Task: estimate the rev-vdW-DF2 result for B6N5P (space group Cm) ((001) biaxial strain, ε = -1.5%) (remark: doubtful: a label or description may not fit the structure that was computed).
Answer: volume per atom 11 Å³ per atom

Q: What does rigid-ion Morse (force field) give for SnZn2GeO6 (space group R3) ((10-10) biaxial strain, ε_∥ = +1.6%, ε_⊥ = 0)?
A: The energy relative to the unstrained structure is 7.713 meV per atom and the mean biaxial stress (tension positive) is 7.274 GPa.

Task: estimate the SevenNet-l3i5 (machine-learned potential) result for SbB3N4 (space group Imm2) (remark: doubtful: it includes the strain energy of another functional's geometry).
Answer: E_f -0.1 eV per atom

Task: estimate the GW (G0W0@LDA) result for h-boron nitride (space group P6_3/mmc).
Answer: calculated band-gap energy 4.9 eV
As measured, it has a band gap of 5.97 eV (hexagonal, single crystal).

Task: estimate the PBE0@PBE result for MoHfO4 (space group P4/mmm) (remark: not the ground state).
Answer: maximum site-projected spin moment 1.700 μ_B

Q: What does LDA give for Ga3AlN4 (space group Pm)?
A: The average electron effective mass is 0.21 m_e.

Q: What does rigid-ion Morse (force field) give for Zr2Ba2Ge3O12 (space group R-3)?
A: The bulk modulus B is 152 GPa.

Task: estimate the PBEsol result for silicon carbide (space group P3m1).
Answer: E_f -0.3 eV per atom
When SiC (phase not stated) is measured, the formation enthalpy is -15 kcal/mol (298 K).

Task: estimate the PBEsol result for silver bromide (space group F-43m).
Answer: Poisson's ratio (Voigt–Reuss–Hill average) 0.448, v_L (polycrystal) 2.790 km/s, S-wave velocity of the polycrystalline material 0.856 km/s and Debye temperature (elastic) 94.61 K
When AgBr (Fm-3m) is measured, the longitudinal speed of sound is 3.06 km/s (low temperature, LA phonon velocity near zone centre). When AgBr (phase not stated) is measured, the Debye temperature is 144 K (100 to 300 K, calorimetric, chosen to fit specific heat at 100-300 K). When AgBr (rock salt, Fm-3m) is measured, the Poisson's ratio is 0.399 (single crystal, 300 K, Hill average of measured single-crystal constants, ultrasonic pulse).

Task: estimate the PBE result for ZnCdMgO3 (space group P3m1) (uniaxial strain ε = -1.5% along [1-100]).
Answer: lowest q = 0 optical phonon frequency ν_opt (minus sign if imaginary) 92.53 1/cm

Task: estimate the LDA result for Ga2Sb3N4As (space group Imm2).
Answer: volume per atom 17 Å³ per atom

Q: What does rSCAN give for zinc selenide ((110) biaxial strain, ε = -2.25%)?
A: The volume per atom is 22 Å³ per atom.
Experimentally, unstrained ZnSe (F-43m) has a volume of 22.55 Å³/atom (diffraction).